Simulation summary

* tetragonal AuLiAg$_{6}$Pt$_{4}$ (space group I4/mmm): GGA-PBEsol softest optical mode frequency at q = 0 (negative if unstable) 48.87 cm⁻¹
* Hf2PTe2 (space group C2/m): DFT-LDA density of states within about 0.4 eV of the Fermi energy 0.336 states/eV per atom
* trigonal Cd$_{3}$STe$_{2}$ (space group P-3m1), using the Ca$_{3}$STe$_{2}$ cell parameters: vdW-DF-cx density of states within about 0.2 eV of the Fermi energy 0.402 states/eV per atom
* rhombohedral Al$_{3}$In$_{2}$P$_{4}$Sb (space group R3m), +2% isotropic strain within the (11-20) plane: GGA-PBEsol volume per atom 24.7 A^3/atom
* monoclinic CdMgTeS (space group Cm): HSE theoretical VBM–CBM gap 2.07 eV
* Na2NiO2 (space group R-3m): SevenNet-0 (machine-learned potential) volume per atom 16.6 A^3/atom; vs experiment: Na2NiO2 (Cmc21): volume = 11.84 Å³/atom (diffraction)
* AgAl7 (space group P-1): HISS theoretical VBM–CBM gap 0.00 eV
* HSbS2 (space group C2/m): BEEF-vdW average electron effective mass 0.48 m0
* cubic Mo (space group Im-3m): revTPSS density of states within about 0.2 eV of the Fermi energy 0.610 states/eV per atom, mean Fermi velocity ⟨v$_{F}$⟩ 7.994 10⁵ m/s, isotropically averaged Drude plasma energy 8.633 eV, product of resistivity and electron mean free path, averaged over directions 6.071 10⁻¹⁶ Ω m²; vs experiment: plasma energy = 5.78 eV (from infrared Drude fit, optical); Mo (Im-3m): product of resistivity and mean free path = 7.7 10⁻¹⁶ Ω m² (film, 295 K, by Fuchs' model, Fuchs-Sondheimer fit of resistivity against thickness)
* kesterite SnZnCu$_{2}$S$_{4}$, under uniaxial strain of +2% in the [001] direction: r²SCAN energy difference ΔE with respect to the unstrained lattice 1.349 meV per atom, uniaxial stress (+ tensile, − compressive) 1.118 GPa
* orthorhombic BeSiN2 (space group Pna21), at 5 GPa: GGA-PBEsol (remark: without LO-TO splitting) ω$_{max}$(Γ) 946 cm⁻¹
* monoclinic ordered AlSb$_{0.4}$As$_{0.6}$ (space group Cm): r²SCAN formation energy -0.46 eV/atom
* zinc-blende MgSe (space group F-43m): GGA-PBEsol theoretical VBM–CBM gap 2.52 eV; vs experiment: band gap = 4.05 eV (zinc blende, 300 K)
* NiAgIn4 (space group P4/mmm), at 3 GPa: HSE theoretical VBM–CBM gap 0.00 eV
* hexagonal ordered Al$_{0.5}$Ga$_{0.5}$ (space group P-6m2): PBEsol+D3(BJ)+SOC density of states within about 0.2 eV of the Fermi energy 0.415 states/eV per atom
* tetragonal In$_{2}$LiAgSe$_{4}$ (space group I-4): r²SCAN average electron effective mass 0.16 m0
* hexagonal SrLiAs (space group P-6m2), using the LiSrP cell parameters: HSE theoretical VBM–CBM gap 1.23 eV
* monoclinic Zn$_{2}$Ru$_{3}$Ge (space group P2/m): r2SCAN+SOC density of states within about 0.4 eV of the Fermi energy 0.982 states/eV per atom
* tetragonal Ga$_{2}$Te$_{5}$ (space group I4/m): DD-RSH-CAM theoretical VBM–CBM gap 1.65 eV; vs experiment: Ga2Te5 (I4/m): smallest direct gap = 1.36 eV (film, optical absorption corrected for scattering)
* trigonal TaSnTiSe$_{6}$ (space group P3m1), +2% (10-10) biaxial strain, out-of-plane dimension fixed: revTPSS density of states within about 0.2 eV of the Fermi energy 0.352 states/eV per atom
* HfW3 (space group P4/mmm): HSE formation energy 0.17 eV/atom
* CaLa2Zn (space group P4mm): r²SCAN lattice constant a 3.704 angstrom, lattice parameter c 9.366 angstrom, density 4.952 g/cm³, ⟨d$_{NN}$⟩ 3.319 angstrom
* rhombohedral ScBaB$_{2}$O$_{6}$ (space group R-3): r²SCAN bulk modulus B$_{0}$ 85 GPa
* tetragonal RuSc$_{4}$Mg$_{3}$ (space group P4/mmm): SevenNet-l3i5 (machine-learned potential) volume per atom 21.7 A^3/atom
* Pb3Sn3SeS5 (space group Cm), +0.75% biaxial strain in the (100) plane: GGA-PBEsol energy difference ΔE with respect to the unstrained lattice 0.655 meV per atom, average in-plane stress (tensile positive) 0.535 GPa
* hexagonal CuSrP (space group P-6m2): DFT-LDA density of states within about 0.2 eV of the Fermi energy 0.274 states/eV per atom, mean Fermi velocity ⟨v$_{F}$⟩ 3.412 10⁵ m/s
* cubic AlZnRhIr (space group F-43m), -1.6% isotropic strain within the (110) plane: optB88-vdW volume per atom 13.5 A^3/atom
* tetragonal GaCdZr$_{4}$ (space group I422), +2% axial strain along [110] at fixed cross-section: OFR2 theoretical VBM–CBM gap 0.00 eV
* orthorhombic AuMgCsSe$_{2}$ (space group Cmme): r2SCAN+SOC volume per atom 30.2 A^3/atom
* Y6C2NO3 (space group C2/m): GGA-PBEsol softest optical mode frequency at q = 0 (negative if unstable) 141.3 cm⁻¹
* cubic ZnRa$_{2}$SeO$_{6}$ (space group Fm-3m): HSE (remark: doubtful) hole effective mass m$_{h}$* harmonically averaged over directions 3.739 m0
* Tl2CdZnF6 (space group P4/mmm), +2.4% biaxial strain in the (001) plane, other dimensions held: GGA-PBEsol theoretical VBM–CBM gap 3.64 eV